Crystal	Space group	System	experiment	Theory	Remark	Result
tin molybdenum selenide SnMoSe4	P3m1	-	-	vdW-DF	-	lowest zone-centre optic mode frequency (negative when imaginary) -72.94 cm^-1
B2 NiMn	Pm-3m	-1.5% uniaxial strain along [111]	-	PW91	-	average DOS within approximately ±0.2 eV of the Fermi level 0.768 states/eV per atom; Fermi-surface average of v_F 3.438 10⁵ m/s; spin polarization ratio near the Fermi energy -65.25 %; maximum spin magnetic moment on a single atom 3.358 μB
nickel monosilicide	Pmmn	-	NiSi (Pnma): highest zone-centre phonon = 398 cm⁻¹ (film, Raman scattering at room temperature)	DFT-r2SCAN	without LO-TO splitting	highest Γ-point phonon frequency 421 cm^-1
lithium aluminum indium telluride Li2AlInTe4	I-4	-	-	PBEsol+D3(BJ)	doubtful	electron effective mass 0.24 m0
copper hafnium sulfide Cu4HfS4	I-42m	-	-	DFT-PBEsol	doubtful	hole effective mass m_h* harmonically averaged over directions 1.173 m0
hafnium zirconium nitride HfZrN	Cmmm	+1% uniaxial strain along [010]	-	DFT-r2SCAN	-	lowest zone-centre optic mode frequency (negative when imaginary) 24.58 cm^-1
intermetallic ZrBi	P63/mmc	-	-	DFT-PBEsol	without LO-TO splitting	highest Γ-point phonon frequency 188 cm^-1
HfSSe	-	sheet	-	DFT-PBE	-	in-plane ⟨Y_2D⟩ 77.47 N/m
intermetallic Au10InBi	C2	-0.5% biaxial strain in the (100) plane	-	DFT-PBEsol	-	lattice constant a 10.16 Å; b-axis lattice constant 5.007 Å; lattice constant c 9.060 Å; crystal density 17.34 g/cc; average nearest-neighbour interatomic distance 2.870 Å; shortest In–neighbor distance in the first coordination shell 2.880 Å
NaBrF	I4/mmm	-	-	GW (G₀W₀@PBE)	-	calculated minimum direct energy gap 3.780 eV
lanthanum yttrium scandium oxide LaYSc2O6	R32	at 2 GPa	-	SevenNet-0 (machine-learned potential)	-	volume 13.0 A^3/atom
Ca2LaCP	P4mm	-	-	WC	-	calculated band gap 0.00 eV